Simulation summary

Cu5In (P-3m1, trigonal) by MACE-MPA-0 (machine-learned potential) => cell volume per atom 14.3 Å³ per atom
PbSr2O4 (Cmce, orthorhombic) by SevenNet-0 (machine-learned potential) => cell volume per atom 16.7 Å³ per atom; vs experiment: PbSr2O4 (Pbam): volume 15.47 Å³/atom (diffraction)
IrPtBaGe2 (I-4m2, tetragonal) by GGA-PBEsol => cell volume per atom 21.3 Å³ per atom
Ti2V2CN3 (Cmmm), +1.2% uniaxial strain along [001] by GFN1-xTB (tight binding) => cell volume per atom 8.5 Å³ per atom
BaSi4O9 (C2, monoclinic) by MACE-MPA-0 (machine-learned potential) => cell volume per atom 11.8 Å³ per atom
Mo10B4AsP (I422), +1% uniaxial strain along [100] by PET-OMAD-S (machine-learned potential) => cell volume per atom 12.4 Å³ per atom
NbWCr2 (Fm-3m) by optB86b-vdW => cell volume per atom 14.1 Å³ per atom
CdAgCsS2 (I-4m2, tetragonal) by r2SCAN meta-GGA => cell volume per atom 26.8 Å³ per atom